PBEsol gives Y2ScInN4 [P2/m, #10] (remark: without LO-TO splitting) a top zone-centre optical mode of 573 cm⁻¹. PBEsol gives willemite-II Si3N4 [I-43d, #220] (remark: without LO-TO splitting) a top zone-centre optical mode of 921 cm⁻¹. Experiment gives Si3N4 (P63/m) a highest zone-centre phonon of 1047 cm⁻¹ (Raman).